Computed values

TiRh$_2$Al$_5$ (No. 8), +0.8% axial strain in the [001] direction / r²SCAN+D3(BJ) / calculated VBM–CBM gap: 0.0 eV
Ta$_2$Nb$_2$CN$_3$ (No. 8) / LAK / DOS within ~0.2 eV of E$_F$: 0.318 states/eV per atom
PbAg2SnS4 (I222), started as I222 (form 1) / evGW0@r²SCAN / calculated VBM–CBM gap: 0.9 eV
ScNbO$_4$ (No. 65), -0.8% axial strain in the [100] direction / DSH / calculated VBM–CBM gap: 4.4 eV [measured: unstrained ScNbO4 (monoclinic wolframite-type, P2/c): band gap = 4.8 eV (powder, UV-vis diffuse reflectance)]
Sr$_2$MnNbO$_6$ (No. 87) / SOGGA (remark: doubtful: it relaxed to a cell whose proportions differ from the given one's by over 8%) / volume per atom: 12 Å³ per atom
Nb$_4$PbC$_2$ (No. 166) / HSEsol / calculated VBM–CBM gap: 0.0 eV
HoFe3B2 (P6/mmm) / MGGAC / near-E$_F$ spin polarization: -74.70 % / maximum local spin moment: 3.487 μB
alpha-Pt$_2$Si / TPSS / DOS within ~0.2 eV of E$_F$: 0.251 states/eV per atom / ⟨v$_F$⟩: 10.45 10⁵ m/s
K$_2$VCl$_5$Br (No. 107) / PBEsol / magnetization M: 0.1 μB/atom
NbCo$_4$Pt (No. 216), -1.5% isotropic strain within the (001) plane / HSE06 / DOS within ~0.2 eV of E$_F$: 0.348 states/eV per atom / near-E$_F$ spin polarization: -58.38 % / maximum local spin moment: 2.055 μB
Pt$_3$Al (No. 221), -1.6% isotropic strain within the (110) plane / MN12-SX / calculated VBM–CBM gap: 0.0 eV
Cs$_2$TeO$_2$F$_4$ (No. 139) / HSE06 / calculated minimum direct energy gap: 5.315 eV / Poisson's ratio (Voigt–Reuss–Hill average): 0.345 / polycrystalline longitudinal sound velocity: 2.289 km s⁻¹ / aggregate shear-wave velocity V$_S$: 1.114 km s⁻¹ / Debye temperature from elastic constants: 132.2 K
Fe3Co2 (P-3m1), -4.5% biaxial strain in the (0001) plane / PBEsol+SOC / calculated VBM–CBM gap: 0.0 eV
PtLi$_8$ (No. 139), -2.4% isotropic strain within the (001) plane / PET-OMAD-S (machine-learned potential) / E(ε) − E(0): 2.370 meV per atom / mean in-plane stress (negative in compression): -0.936 GPa
SrMg2Sb2O8 (R-3), +2.25% biaxial strain in the (0001) plane / SCAN+rVV10 / calculated VBM–CBM gap: 2.3 eV
W$_2$CoPt$_9$ (No. 123) / r2SCAN / volumetric mass density: 20.05 g/cc / average nearest-neighbor distance: 2.725 Å / cell parameter a: 3.943 Å / unit-cell parameter c: 11.62 Å / average distance from the Co site to its 12 nearest neighbors: 2.772 Å
Hf$_3$Pd$_2$Al$_3$ (No. 189) / r²SCAN-L / DOS within ~0.2 eV of E$_F$: 0.561 states/eV per atom
TiTaNbCo (F-43m) / TM / formation energy per atom: 0.0 eV per atom
CaFeCoSiGe (P4mm) / PBEsol / calculated VBM–CBM gap: 0.0 eV
hexagonal La$_2$O$_2$S, +1.5% isotropic strain within the (0001) plane / optB86b-vdW / E(ε) − E(0): 4.669 meV per atom / mean in-plane stress (negative in compression): 2.590 GPa
V$_3$IrN (No. 221) / PET-OMat-S (machine-learned potential) / formation energy per atom: -0.8 eV per atom
VFe$_3$ (No. 223) / PBEsol (remark: doubtful; without LO-TO splitting) / highest optical phonon frequency at Γ: 365 1/cm
L12 Fe3Ga (Pm-3m) / PBEsol / DOS within ~0.2 eV of E$_F$: 0.559 states/eV per atom / ⟨v$_F$⟩: 2.646 10⁵ m/s / near-E$_F$ spin polarization: -4.55 % / maximum local spin moment: 2.305 μB / magnetocrystalline anisotropy energy (positive for an easy axis): 0.000 meV per atom / MCA energy density (+ easy axis, − easy plane): 0.000 MJ/m³ [measured: Fe3Ga (Fm-3m): ordered moment = 2.18 μB (for Fe, 298 K, site D)]
akimotoite (MgSiO$_3$), -3% axial strain in the [1-100] direction / rigid-ion Morse (force field) / volume per atom: 9 Å³ per atom [measured: unstrained MgSiO3 (R-3): volume = 8.75 Å³/atom (diffraction)]